Q: What does PET-OMat-S (machine-learned potential) give for Al6 Cu3 Ir1 (space group #156)?
A: The average volume per atom is 15.2 Å^3/atom.

Q: What does GGA-PBEsol give for Al5 Pt3 Ti1 (space group #44) (+2% uniaxial deformation along [100])?
A: The average volume per atom is 17.4 Å^3/atom.

Measurements on MnTe2 (Pa-3) find a volume of 27.89 Å³/atom (diffraction).
Task: estimate the DFT-LDA result for 1T-MnTe2.
Answer: average volume per atom 22.3 Å^3/atom

Q: What does GGA-PBEsol give for LaNiRhSn2 (space group P4/nmm) (-4.5% biaxial strain in the (001) plane)?
A: The average volume per atom is 19.6 Å^3/atom.

Task: estimate the r²SCAN result for infinite-layer LaNiO2 (at 15 gigapascals).
Answer: average volume per atom 12.1 Å^3/atom

In experiments on Y3Ga5O12 (Ia-3d), the volume is 11.55 Å³/atom (diffraction).
Q: What does SevenNet-0 (machine-learned potential) give for yttrium gallium garnet (Y3Ga5O12)?
A: The average volume per atom is 12.0 Å^3/atom.

Q: What does DFT-LDA give for Bi1 O6 Sr3 (space group #148) (-1% uniaxial deformation along [0001])?
A: The average volume per atom is 16.0 Å^3/atom.

Task: estimate the GGA-PBEsol result for Ba3 Mg4 Sb6 Zn2 (space group #157) (-1.6% uniaxial deformation along [11-20]).
Answer: average volume per atom 30.2 Å^3/atom

Task: estimate the PET-OMAD-S (machine-learned potential) result for Cu1 La1 P1 (space group #194).
Answer: average volume per atom 19.2 Å^3/atom

Task: estimate the GGA-PBEsol result for B4NP2As (space group P3m1) (at 2.5 GPa).
Answer: average volume per atom 10.5 Å^3/atom

Measurements on Cr2 Mg1 O4 (Fd-3m) find a volume of 10.33 Å³/atom (diffraction).
Task: estimate the r²SCAN result for Cr2 Mg1 O4 (space group #227) (remark: not the ground state).
Answer: average volume per atom 10.4 Å^3/atom

Task: estimate the MACE-MPA-0 (machine-learned potential) result for Au4 In3 Sb2 Sn3 (space group #160).
Answer: average volume per atom 26.1 Å^3/atom

Task: estimate the r²SCAN result for Li1 Nb1 Pt2 (space group #123) (+2% isotropic strain within the (001) plane).
Answer: average volume per atom 14.7 Å^3/atom

Task: estimate the vdW-DF3-opt2 result for Au2GeSe3 (space group Cm).
Answer: average volume per atom 24.7 Å^3/atom

Task: estimate the SevenNet-0 (machine-learned potential) result for Sc4PdPt2Ga (space group R-3m).
Answer: average volume per atom 18.4 Å^3/atom

Q: What does vdW-DF-cx give for Cs1 Fr1 Na1 Sb1 (space group #164)?
A: The average volume per atom is 45.3 Å^3/atom.

Task: estimate the EAM (force field) result for Ag3PtCu2Al10 (space group Amm2).
Answer: average volume per atom 15.9 Å^3/atom

Q: What does GGA-PBEsol give for Mo2 Re2 Ta1 Ti1 (space group #44) (at 5 gigapascals)?
A: The average volume per atom is 16.0 Å^3/atom.

Q: What does GGA-PBEsol give for Bi1 Ca2 O1 P1 Sr2 (space group #107)?
A: The average volume per atom is 25.6 Å^3/atom.

As measured, Co1 Sn2 (I4/mcm) has a volume of 18.42 Å³/atom (diffraction).
Q: What does r²SCAN give for Co1 Sn2 (space group #140)?
A: The average volume per atom is 18.0 Å^3/atom.

In the lab, Ge (Fd-3m) shows a volume of 22.64 Å³/atom (298 K, diffraction).
Task: estimate the r²SCAN result for Ge (space group Pm-3n).
Answer: average volume per atom 19.2 Å^3/atom

Task: estimate the mBEEF result for YPd (space group Cmcm).
Answer: average volume per atom 22.5 Å^3/atom

Q: What does rev-vdW-DF2 give for B4 Cr1 Mo1 Nb4 (space group #83)?
A: The average volume per atom is 11.8 Å^3/atom.

Q: What does PET-OMat-S (machine-learned potential) give for Zn3Al2S5Se (space group R3) (+3% biaxial strain in the (0001) plane)?
A: The average volume per atom is 22.8 Å^3/atom.

Q: What does GGA-PBEsol give for Hf3Ti3Ru4Ir2 (space group P4/mmm)?
A: The average volume per atom is 15.5 Å^3/atom.

Task: estimate the rev-vdW-DF2 result for As2 Ge1 Te4 (space group #166).
Answer: average volume per atom 27.8 Å^3/atom

Task: estimate the r²SCAN result for Cd1 Sb2 Sr2 (space group #36).
Answer: average volume per atom 34.1 Å^3/atom

Q: What does GGA-PBEsol give for KRuO3 (space group P21/m)?
A: The average volume per atom is 14.0 Å^3/atom.

Task: estimate the r²SCAN result for CrPt2In (space group P4/mmm).
Answer: average volume per atom 16.3 Å^3/atom

Q: What does MACE-MPA-0 (machine-learned potential) give for Y3Li4Ge4 (space group Immm)?
A: The average volume per atom is 19.2 Å^3/atom.

Q: What does PET-OMat-S (machine-learned potential) give for Co1 Ni2 Pt2 Ru3 (space group #47)?
A: The average volume per atom is 13.2 Å^3/atom.

Q: What does PET-OMat-S (machine-learned potential) give for As3 B1 In4 Sb2 (space group #160) (+0.5% isotropic strain within the (11-20) plane)?
A: The average volume per atom is 28.9 Å^3/atom.